crystal	symmetry	system	functional	remark	result	observed
PbGa2O4	Cc	-	PBE	-	calculated smallest direct gap 3.542 eV	-
Ge	Pm-3m	at a pressure of 10 GPa	PET-OMAD-S (machine-learned potential)	-	arithmetic mean of the Voigt and Reuss shear moduli 34.89 GPa; Young's modulus E in the Hill approximation 95.80 GPa; elastic modulus C11 260.2 GPa; elastic modulus C12 58.43 GPa; elastic modulus C44 13.83 GPa	Ge (Fd-3m) at ambient pressure: Young's modulus 133 GPa (polycrystal, 298 K); Ge (cubic, Fd-3m) at ambient pressure: shear modulus 53.82 GPa (298 K)
NbAs2	I4/mmm	-	r²SCAN	-	density of electronic states g(E) within roughly 0.2 eV on either side of the Fermi level 0.454 states/eV per atom; average vF 8.368 10⁵ m/s; arithmetic mean of the Voigt and Reuss shear moduli 93.71 GPa; Young's modulus E in the Hill approximation 231.2 GPa; elastic modulus C11 263.0 GPa; elastic modulus C12 99.88 GPa	-
InTiScC	P-6m2	sheared by +3.6% between the [0001] and [11-20] axes	PBEsol	-	density of electronic states g(E) within roughly 0.2 eV on either side of the Fermi level 0.619 states/eV per atom; energy difference ΔE with respect to the unstrained lattice 3.797 meV per atom; τ_shear 1.999 GPa	-
AlGa5P4As2	P3m1	+1.6% uniaxial strain parallel to [11-20]	GFN1-xTB (tight binding)	-	energy difference ΔE with respect to the unstrained lattice 1.147 meV per atom; stress along the uniaxial loading direction (positive for tension) 1.013 GPa	-
Bi2O2Se	I4/mmm	-	LDA	-	atomic volume 18.1 Å^3/atom	volume 18.49 Å³/atom (diffraction)
ordered GaTe0.5Se0.25S0.25	P3m1	-	PBE+D3(BJ)	-	atomic volume 26.5 Å^3/atom	-
ordered MgS0.5Te0.5	P3m1	+2% (11-20) biaxial strain	PBE+D3(BJ)	-	energy difference ΔE with respect to the unstrained lattice 4.451 meV per atom; ⟨σ∥⟩ (tension positive) 1.361 GPa	-
Ge3Hf3N8	Pm	-	PET-OMat-S+D3(BJ) (machine-learned potential)	-	ΔEf -0.81 eV per atom	-
gray antimony (Sb)	-	at a pressure of 1.5 GPa	LDA (VWN)	doubtful: the k-mesh, or the interpolation on it, may be too coarse	density of electronic states g(E) within roughly 0.2 eV on either side of the Fermi level 0.083 states/eV per atom	-
Zn2MgO3	P3m1	-3% uniaxial strain parallel to [1-100]	PBEsol	-	calculated smallest direct gap 1.145 eV	Zn2MgO3 (alloy, P63mc): band gap 3.99 eV (film, optical transmission)
AlScMgO4	R3m	+0.5% (0001) biaxial strain	PBE	-	atomic volume 11.1 Å^3/atom	-
rutile TaO2	P42/mnm	-	r²SCAN	-	density of electronic states g(E) within roughly 0.2 eV on either side of the Fermi level 0.371 states/eV per atom	-
AlIrRuTi	P4mm	+1.2% (110) biaxial strain	PBEsol	-	atomic volume 14.0 Å^3/atom	-
gamma-TiH	P42/mmc	+2.4% (001) biaxial strain	PBEsol	-	density of electronic states g(E) within roughly 0.2 eV on either side of the Fermi level 0.596 states/eV per atom; average vF 2.481 10⁵ m/s; energy difference ΔE with respect to the unstrained lattice 6.281 meV per atom; ⟨σ∥⟩ (tension positive) 4.223 GPa	-
Al2Ga4P5Sb	Cm	-	MACE-MPA-0 (machine-learned potential)	-	atomic volume 22.1 Å^3/atom	-
1T-HfS2	P-3m1	+2% biaxial strain in the (0001) plane, other dimensions held	PBE+D3(BJ)	-	total (electronic + ionic) dielectric constant 30.5	unstrained HfS2 (CdI2 type, P-3m1): static permittivity 20.5 (in the basal plane, 298 K, infrared reflectance)
ZnPbS2	R-3m	-	LDA	-	atomic volume 23.5 Å^3/atom	-
Hf2SnSrO6	P4/mmm	at a pressure of 4 GPa	PW91	-	calculated bandgap 3.09 eV	-
SbNi6AsO12	F-43m	-	PBE+U	-	atomic volume 10.8 Å^3/atom	-
Sc3YLu2O9	P3m1	-	HSE06	-	calculated bandgap 5.13 eV	-
NiPtSi2	P4mm	-	r²SCAN	-	atomic volume 13.1 Å^3/atom	-
WV3S4Se4	P-6m2	-	MACE-MPA-0 (machine-learned potential)	doubtful: it includes the strain energy of another functional's geometry	ΔEf -0.74 eV per atom	-
GeSe	-	sheet, +1.5% biaxial strain in its plane	PET-OMAD-S (machine-learned potential)	without LO-TO splitting	highest optical phonon frequency at Γ 234 cm-1	-